First-principles data

Formula; Space group; System; experiment; Theory; Remark; Cell volume per atom [Å³/atom]
magnesium zirconium nitride (MgZrN2); I41/amd, tetragonal; -3% (001) biaxial strain; -; PBEsol; -; 11
LuScZnIn intermetallic; I4/mmm, tetragonal; -3% (110) biaxial strain; -; PBEsol; -; 20
Zn2CdMgTe2Se2; C2, monoclinic; -; -; PET-OMAD-S (machine-learned potential); -; 28
AuRh3 intermetallic; P-6m2, hexagonal; -; -; PET-OMat-S (machine-learned potential); -; 15
NiPt5Cu4Ga2 intermetallic; C2/m, monoclinic; -; -; MACE-MPA-0 (machine-learned potential); -; 14
scandium bismuth silver selenide (Sc3Bi2AgSe8); R3m, rhombohedral; -; -; MACE-MPA-0 (machine-learned potential); -; 28
C2ClNO; P-1; at 6 GPa; -; vdW-DF-cx; -; 13
lithium indium sulfide (LiInS2); Pmn21, orthorhombic; -; LiInS2 (Pna21): volume = 22.43 Å³/atom (diffraction); r²SCAN+D3(BJ)-ATM; -; 23
lithium mercury nitride (Li4HgN2); R-3m, rhombohedral; -; -; SevenNet-0 (machine-learned potential); -; 12
Y4NS3; Cmmm, orthorhombic; -; -; r²SCAN; -; 20
Ga2SiS; I-42d, tetragonal; +1% [100] uniaxial strain; -; PET-OMat-S (machine-learned potential); -; 22
B2AsP; R3m, rhombohedral; periodic 2/2 multilayer; -; PBEsol; -; 13
cesium magnesium phosphide (CsMg4P3); P4/mmm, tetragonal; -; -; PET-OMat-S (machine-learned potential); -; 26
Rh2CoAl4; R-3m; -; -; MACE-MPA-0 (machine-learned potential); -; 14
α-Sc; -; -; volume = 24.81 Å³/atom (diffraction); TPSS; -; 24
GaAuCuBO4; I-4, tetragonal; -; -; MS1; -; 11
NaLi3ZrSe4; P-43m; -; -; PET-OMat-S+D3(BJ) (machine-learned potential); -; 26
RbC2N2Br; C2/m, monoclinic; -; -; PET-MAD-S 1.6 (machine-learned potential); -; 28
TaNbWMo intermetallic; F-43m, cubic; -; -; PET-OMat-S (machine-learned potential); -; 17
In4Al4SbAs7; R3m; -; -; r²SCAN; -; 26
CdCu2GeS2Se2; Fmm2, orthorhombic; -1.2% (001) biaxial strain; -; PBEsol; -; 21
barium copper oxide (BaCu3O4); Cmmm, orthorhombic; -; volume = 14.80 Å³/atom (diffraction); BEEF-vdW; -; 16
Cd4Se3Te; Cm, monoclinic; -; -; Stillinger-Weber (force field); -; 29
Mo4Pt3Ir intermetallic; Cmm2, orthorhombic; -; -; PET-OMat-S (machine-learned potential); -; 15
ZrRuGa intermetallic; P-62m, hexagonal; -; -; r²SCAN; -; 16
lithium nitride (Li3N); Pm-3m, cubic; -; Li3N (P6/mmm): volume = 11.36 Å³/atom (diffraction); WC; -; 15
SnGe4C; I-4m2, tetragonal; P = 1 GPa; -; PBEsol; -; 20
V5Fe2Ru intermetallic; Cmmm, orthorhombic; -; -; r²SCAN; doubtful: the cells may be in different spin or electronic states, so their differences needn't come from the stated change; 13
zirconium oxide (Zr3O4); I4/mmm, tetragonal; -; -; HSE06; -; 12
Sr2GaO4; I4/mmm; -; -; LDA; -; 13
TiTaCr4 intermetallic; F-43m, cubic; +1% (110) biaxial strain; -; r²SCAN; -; 14
copper oxide (Cu3O); P-31m, trigonal; -; -; r²SCAN; -; 11